Computed values

[SevenNet-l3i5 (machine-learned potential)] MgZnSiO4 [I212121]: K_0 = 118 GPa
[PBE+U] Cu2InAlS4 [P-3m1]: theoretical direct gap E_g,dir = 1.549 eV
[PBE+U] Sr2MnSbO6 [I4/mmm]: a-axis lattice constant = 5.595 Å, unit cell dimension c = 8.312 Å
[GGA-PBEsol] rock-salt LaN [Fm-3m]: isotropic shear modulus μ (Hill approximation) = 72.68 GPa, Young's modulus (Voigt–Reuss–Hill average) = 183.6 GPa, C11 = 225.2 GPa, C12 = 81.30 GPa, C44 = 73.16 GPa, Poisson's ratio (Hill) = 0.263
[rigid-ion Morse (force field)] MgZn3O4 [Cm], ordered, space group Cm, 46% unlike pairs: average volume per atom = 11.7 A^3/atom
[AM05] BaZnF4 [Cmc21]: average volume per atom = 15.1 A^3/atom; vs lab value: volume 14.93 Å³/atom (290 K, diffraction)
[GGA-PBEsol] SrFeO2 [P4/mmm]: wavenumber of the lowest-lying optical phonon at the Brillouin zone centre (negative if imaginary) = -246.1 cm^-1
[MS2] HfS2, two-dimensional crystal, in-plane ε_xx = ε_yy = +0.75% (remark: without LO-TO splitting): highest-frequency Γ mode without LO–TO splitting = 327 cm^-1
[revPBE] GaAlBN3 [P3m1] (remark: doubtful: it includes the strain energy of another functional's geometry): enthalpy of formation = -0.48 eV atom⁻¹
[GGA-PBEsol] Cs2PNO6 [Pm], -2% biaxial strain in the (100) plane: d_max from Cs to its first coordination shell = 3.640 Å, (100) out-of-plane strain = 2.449 %
[GGA-PBEsol] ZnSiBi2 [P4/mmm] (remark: without LO-TO splitting): highest-frequency Γ mode without LO–TO splitting = 130 cm^-1
[GGA-PBE] WMoO4 [P-6m2] (remark: doubtful: it includes the strain energy of another functional's geometry): enthalpy of formation = -1.89 eV atom⁻¹
[LDA] Heusler MnNi2Ge: net magnetic moment μ = 0.96 μ_B/atom
[HSE] fluorite TiO2: theoretical bandgap = 2.55 eV; vs lab value: TiO2 (anatase, I41/amd): band gap 3.23 eV
[MACE-MPA-0 (machine-learned potential)] NiAs-type CrSb: average volume per atom = 21.2 A^3/atom; vs lab value: volume 19.88 Å³/atom (diffraction)
[LDA+SOC] In3SbP2 [I-4m2]: average volume per atom = 27.5 A^3/atom
[SevenNet-l3i5 (machine-learned potential)] PbZnTe2 [R-3m]: enthalpy of formation = -0.26 eV atom⁻¹
[GGA-PBEsol] L12 VPd3: D_calc = 10.88 g/cm³, mean nearest-neighbour distance = 2.713 Å, a-axis lattice constant = 3.837 Å, average Pd-site bond length (12 nearest neighbors) = 2.713 Å
[LDA] GaAlNAs [Pmm2], +3.6% shear strain between [001] and [100]: theoretical bandgap = 0.00 eV
[GGA-PBE] TaNbN2 [P-6m2], -2.4% biaxial strain in the (0001) plane: average volume per atom = 10.6 A^3/atom
[MACE-MPA-0 (machine-learned potential)] Zr5Bi3As [P63/mcm]: K_0 = 110 GPa
[GGA-PBE] HfZrO4 [I41/a], [001] axis strained uniaxially by +0.5% (remark: doubtful): directionally averaged hole effective mass (harmonic mean) = 1.310 m_0
[GGA-PBE] Co4GeSi3 [Pmc21] (remark: doubtful: it includes the strain energy of another functional's geometry): enthalpy of formation = -0.38 eV atom⁻¹
[r²SCAN] YPt3B [Pm-3m], in the YRh3B lattice: electronic density of states near the Fermi level (within about 0.2 eV) = 0.509 states/eV per atom